Calculations on an ultrathin sheet of monoclinic Ta1 Te4 V1 (P2/m, No. 10) (2-layer stack) with DFT (LDA) yield a magnetization M of 0.13 μ_B/atom.

With DFT-PBE, we obtain for the (11$\bar{2}$0) face of hexagonal Fe1 N2 Ta1 (P$\bar{6}$m2, No. 187) (slab thickness = 5.9 Å) a magnetization M of 0.52 μ_B/atom.

Calculations on the (001) face of orthorhombic Co1 Ru1 (Cmcm, No. 63) (slab thickness = 7.8 Å) with DFT-PBEsol yield a magnetization M of 0.57 μ_B/atom.

Calculations on the (010) face of orthorhombic Co1 Fe3 Ni1 Pt1 (Amm2, No. 38) (slab thickness = 7.4 Å) with DFT-r2SCAN yield a magnetization M of 2.02 μ_B/atom.

Calculations on the (001) face of B27 iron monoboride (slab thickness = 6.0 Å) with BLYP yield a magnetization M of 0.92 μ_B/atom.

Calculations on a (10$\bar{1}$0)-oriented slab of zinc oxide (thickness ≈ 11 Å, Ni substituted for the outermost Zn) with optB88-vdW yield a magnetization M of 0.25 μ_B/atom.

In experiments on Co (phase not stated), the saturation moment per atom is 1.72 μB (saturation, low temperature). Calculations on orthorhombic cobalt (Cmcm, No. 63) with DFT-PBE yield a magnetization M of 1.60 μ_B/atom.

In the lab, Fe0.8Ni0.2 (alloy) shows a saturation moment per atom of 2.22 μB. With DFT-PBE, we obtain for tetragonal Fe4 Ni1 (I4/mmm, No. 139) a magnetization M of 2.23 μ_B/atom.

With DFT-PBE, we obtain for the (100) surface of RuCoGeSi (P21) (13.9 Å film) a magnetization M of 0.07 μ_B/atom.

Calculations on the (11$\bar{2}$0) face of hexagonal Co1 Cu1 (P$\bar{6}$m2, No. 187) (slab thickness = 4.9 Å) with DFT-PBE yield a magnetization M of 0.86 μ_B/atom.

With DFT-r2SCAN, we obtain for the (110) face of Heusler VCo$_{2}$Al (slab thickness = 8.0 Å) (remark: doubtful) a magnetization M of 0.22 μ_B/atom.

Calculations on the (010) face of orthorhombic F4 Fe1 Mg1 (Cmmm, No. 65) (slab thickness = 6.8 Å) with DFT-PBEsol yield a magnetization M of 0.67 μ_B/atom.

Calculations on the (110) face of cubic Mn1 Zn1 (Pm$\bar{3}$m, No. 221) (slab thickness = 10.4 Å) with DFT-PBE yield a magnetization M of 1.56 μ_B/atom.

Calculations on the (100) face of tetragonal Fe1 Ge1 Te4 Tl2 (I$\bar{4}$2m, No. 121) (slab thickness = 4.1 Å) with DFT-PBEsol yield a magnetization M of 0.50 μ_B/atom.

Experimentally, Fe0.6Ni0.4 (alloy, Fm-3m) has a saturation moment per atom of 1.8 μB (experimental value quoted from Swartzendruber et al.). Calculations on rhombohedral Fe3 Ni2 (R$\bar{3}$m, No. 166) with DFT (LDA) yield a magnetization M of 1.86 μ_B/atom.

Calculations on the (001) face of orthorhombic Co3 Cu2 (Immm, No. 71) (slab thickness = 12.6 Å) with vdW-DF-cx yield a magnetization M of 0.97 μ_B/atom.